Calculated properties

crystal; symmetry; functional; volume [Å³ per atom]; lab value
Si2C; Fd-3m; DFT (r2SCAN); 11.0; -
trigonal cadmium zinc telluride (Cd2ZnTe3); P3m1; PET-MAD-S 1.6+D3(BJ) (machine-learned potential); 32.3; -
monoclinic ordered Sn0.75Si0.25S2; C2; DFT-PBE; 28.6; -
tetragonal intermetallic InGa2Sn3; I-4m2; DFT (r2SCAN); 24.6; -
monoclinic Pt5Pd3Ge4Si4; Cm; DFT-PBE; 16.0; -
ZnO; F-43m; PBEsol+U; 11.9; ZnO (P63mc): volume 11.80 Å³/atom (diffraction)
orthorhombic Ge2N2O; Cmc21; SevenNet-0 (machine-learned potential); 14.3; volume 13.68 Å³/atom (diffraction)
cubic LuN (lutetium(III) nitride); Fm-3m; DFT-PBEsol; 13.0; volume 13.53 Å³/atom (diffraction)
triclinic ordered Al1.25In0.75O3; P1; DFT-PBE; 9.8; -
NiAs-type titanium monoarsenide; -; DFT-PBEsol; 17.1; -
tetragonal Al2GaPAs2; I-4m2; GFN1-xTB (tight binding); 22.2; -
hexagonal close-packed palladium; -; PET-OMat-S (machine-learned potential); 15.4; Pd (Fm-3m): volume 14.71 Å³/atom (diffraction)
delta-hafnium(III) nitride; -; DFT-PBEsol; 11.4; volume 11.53 Å³/atom (diffraction)
monoclinic MoNbTi2Zr4Si8; Cm; PET-MAD-S 1.6 (machine-learned potential); 16.1; -
monoclinic InAlB10As12; Cm; PET-OMat-S (machine-learned potential); 15.8; -
rhombohedral NaTaO3 (sodium metatantalate); R3c; MACE-MPA-0 (machine-learned potential); 12.3; NaTaO3 (Pnma): volume 11.74 Å³/atom (diffraction)
monoclinic GaAlIn2Sc2N6; Cm; PET-MAD-S 1.6+D3(BJ) (machine-learned potential); 10.9; -
triclinic Ag3NaGe2S6; P1; MACE-MPA-0 (machine-learned potential); 23.9; -
orthorhombic rhenium aluminum boride (Re2AlB2); Cmmm; MACE-MPA-0 (machine-learned potential); 10.4; -
tetragonal scandium vanadium nitride (ScV4N5); P4/mmm; DFT-PBE; 15.5; -
Si3C; P-4m2; MEAM (force field); 15.2; -
GeSc2Te4; I-4m2; PET-OMAD-S (machine-learned potential); 28.0; -
Ag6AlIn5O12; P-31m; DFT-PBEsol; 14.0; -
tetragonal titanium iridium oxide (TiIrO4); I-4m2; SevenNet-0 (machine-learned potential); 12.2; -